Computed values

VCr8 [I4/mmm], (100) surface, 4.2 Å film; GGA-PBEsol (remark: doubtful: the cells may be in different spin or electronic states, so their differences needn't come from the stated change); density of states within about 0.2 eV of the Fermi level: 1.185 states/eV per atom
Pd2PtCu2 [Pm]; HISS; volume: 14 Å³/atom
I7Nb3Te [P3m1, #156], 2D sheet, 2 layers; HSE06+D3(BJ) (remark: doubtful); electron affinity: 3.8 eV
As4Ga6InSb3 [P1, #1]; r²SCAN; lattice constant a: 4.193 Å; lattice constant b: 7.271 Å; lattice constant c: 12.54 Å
Al2Ga3P5(100) surface [Imm2, #44], 7.7 Å film; LDA; electron affinity: 4.3 eV
WNi3Zn2 [P4/mmm], (110) surface, 11.3 Å film; AM05; work function: 4.2 eV
FeRbSe2 [C2/c, #15]; SCAN+rVV10; largest spin moment on one atom: 3.453 μB; vs measured: ordered moment = 2.66 μB (powder, for Fe, neutron diffraction)
Au4In3Pd2(001) surface [C2/c, #15], 7.6 Å film; GGA-PBEsol; work function: 4.7 eV
Sr4CrFeO6 [C2/m]; r²SCAN (remark: not the ground state; doubtful: the cell and its end members may not have kept one structure); energy of mixing from Sr2FeO3 and Sr2CrO3 in the Immm structure: 17.55 meV/atom
CN2Nb3(110) surface [P21, #4], 8.8 Å film; GGA-PBEsol; surface energy: 3.1 J/m2
RuW3 [Pm-3n, #223], substitutional zirconium on the tungsten site, 1 in 24; r²SCAN; substitution energy: -0.2 eV
CaSe4Y2 [Imma, #74]; HSE06; calculated band gap: 1.9 eV
HfTiSSe3, sheet; HSE06; electron affinity: 5.2 eV
IrAu8 [I4/mmm], Cu substituting for Au (next to 11 Au and 1 Ir), 4.17% Cu; r2SCAN+D3(BJ)-ATM+SOC; density of states within about 0.4 eV of the Fermi level: 0.534 states/eV per atom
HfLaPt2Sc [F222, #22]; r²SCAN; elastic Debye temperature: 190.0 K
Na4S2Se6SnTiZn2 [Cm, #8]; r²SCAN; mean electron mass: 0.30 m_e
As4CdGaInSi [I-4, #82]; GW (G0W0@r2SCAN); calculated band gap: 1.1 eV
Ge5Ni4Pt4Si3 [Cm, #8], substitutional cobalt on the nickel site (next to 3 Ge and 3 Si), 1 in 8; HSE06 (remark: doubtful: it includes the strain energy of another functional's geometry); substitution energy: 0.4 eV
Mg2O6SbSc [R3, #146], neutral scandium monovacancy, 40-atom cell, from the pure elements; HSE06 (remark: doubtful: it includes the strain energy of another functional's geometry); defect formation energy: 14.5 eV
MoO5V [P4/n, #85], substitutional sodium on the molybdenum site, 1 in 4; GGA-PBEsol; substitution energy: 3.6 eV
Co7Ir [Fm-3m, #225]; HISS; density of states within about 0.4 eV of the Fermi level: 0.225 states/eV per atom; spin polarisation near the Fermi level: -31.49 %; largest spin moment on one atom: 2.161 μB
Ti2AgAl3 [Amm2]; PBEsol+DMFT; largest lasting moment of a d shell in the paramagnet: 0.392 μB; largest instantaneous moment of a d shell: 1.713 μB
Ag2GaSiSr [I4mm, #107]; PET-OMat-S (machine-learned potential) (remark: without LO-TO splitting); top optical phonon: 265 cm-1
Al5CuNi4(101) surface [P4/mmm, #123], 8.5 Å film; optB88-vdW; density of states within about 0.2 eV of the Fermi level: 0.469 states/eV per atom